r2SCAN+D3(BJ)-ATM gives InGa4NAs4 (Cm) a volume per atom of 21 Å3/atom.

DFT-HSE06 predicts that the (100) surface of Ba4AsBr5 (Immm) (4.9 Å film) has an EA of 1.8 eV.

DFT-r2SCAN gives a (100)-oriented NiAgZn4 surface (C2/m) (17.2 Å slab) a surface energy γ of 1.0 J/m².

HISS predicts that a (010)-oriented InAlS2 surface (Ima2) (9.0 Å slab) has an ionization potential (IP) of 6.2 eV.

DFT-r2SCAN gives Co-site Pd in CsCl-type CoSi (Pm-3m) (on 1 of 16 sublattice sites) a cell parameter a of 2.781 Å, a mean distance between the dopant and its 8 nearest neighbours of 2.473 Å and a change in average atomic volume of 1.872 %.

DFT-HSE06 gives a neutral Cu vacancy in TiCuSb (I4/mmm) (30-atom cell, from the pure elements) (remark: doubtful: it includes the strain energy of another functional's geometry) a defect formation enthalpy ΔH_f of 0.4 eV.

DFT-PBEsol predicts that Ge-site Cd in α-cristobalite GeO2 (P41212) (12.5% Cd-doped) has a total spin magnetic moment of the cell of 2 μB and a max. atomic spin moment m_s of 0.378 μB.

DFT-r2SCAN predicts that the (001) surface of MgRuO4 (P2/c) (12.6 Å film) has an avg. NN distance r_NN of 1.854 Å, a separation of the film's two opposite outermost atomic planes of 11.81 Å and a shortest nearest-neighbor distance of 1.744 Å.

r2SCAN+D3(BJ)-ATM predicts that Y4Ag2InGa (R-3m) has an E_f of -0.5 eV atom⁻¹.

DFT-r2SCAN gives a neutral Cd vacancy defect in Cm3CdO4 (R-3m) (32-atom simulation cell) a total spin magnetic moment of the cell of 0.361 μB and a max. atomic spin moment m_s of 6.602 μB.

DFT-r2SCAN gives a sheet of WMo2S5Te (remark: doubtful) an EA of 3.8 eV.

DFT (LDA) gives a neutral Si vacancy defect in CdSnSiO5 (C2/c) (48-atom simulation cell) a total spin magnetic moment of the cell of 2 μB and a max. atomic spin moment m_s of 0.474 μB.

r2SCAN+SOC gives a (110)-oriented MgNbPt2 surface (P4/mmm) (6.1 Å slab) a theoretical bandgap energy of 0.0 eV.

When Ca2CoSi2O7 (P-421m) is measured, a = 7.844, c = 5.027 Å (297 K, diffraction). DFT-r2SCAN predicts that Ca2CoSi2O7 (P-421m) has a cell parameter a of 7.816 Å and a cell length c of 5.002 Å.

In experiments on CaLa2Cu2O6 (I4/mmm), a = 3.834, c = 19.517 Å. DFT-r2SCAN predicts that CaLa2Cu2O6 (I4/mmm) has a cell parameter a of 3.806 Å, a cell length c of 19.36 Å, a theoretical density of 6.406 g/cc, an avg. NN distance r_NN of 2.110 Å and a shortest nearest-neighbor distance of 1.903 Å.

DFT-r2SCAN predicts that Te substituting for Br in LiBr (P42/mnm) (1 in 16) has a cell parameter a of 7.024 Å, a cell length c of 4.260 Å, a mean distance between the dopant and its 4 nearest neighbours of 2.780 Å and a change in average atomic volume of 1.687 %.

rev-vdW-DF2 predicts that a neutral Pt vacancy (next to 12 Pt) in Pt7Ag (Fm-3m) (32-atom cell) has a N(E) within ~0.4 eV of E_F of 1.147 states/eV per atom.

HISS gives a neutral N vacancy defect (next to 2 Al and 2 Ga) in Ga3AlN2As2 (Pm) (32-atom simulation cell) a N(E) within ~0.4 eV of E_F of 0.098 states/eV per atom.

DFT-r2SCAN predicts that ScHf2Zn9 (C2/m) has a volume per atom of 16 Å3/atom.

DFT-HSE06 predicts that a (11-20)-oriented K6AsBi surface (P-6m2) (11.9 Å slab) has a theoretical E_g^dir of 0.483 eV.

r2SCAN+rVV10 gives a neutral Ca vacancy defect in CaFeSbO5 (C2/c) (32-atom simulation cell, with respect to the elemental phases) (remark: doubtful: it includes the strain energy of another functional's geometry) a defect formation enthalpy ΔH_f of 9.4 eV.

DFT (LDA) predicts that Na-site Cd in NaH3PNO3 (P63) (on 1 of 6 sublattice sites) has a total spin magnetic moment of the cell of 0.986 μB and a max. atomic spin moment m_s of 0.352 μB.

DFT-HSE06 predicts that a (100)-oriented UIr2Si2 surface (P4/nmm) (4.1 Å slab) (remark: not the ground state; doubtful: it includes the strain energy of another functional's geometry) has a surface energy γ of 2.0 J/m².

DFT (LDA) predicts that a neutral Sb interstitial in In2PSb (Pm) (24-atom cell, from the pure elements) (remark: doubtful: it includes the strain energy of another functional's geometry) has a defect formation enthalpy ΔH_f of 2.2 eV.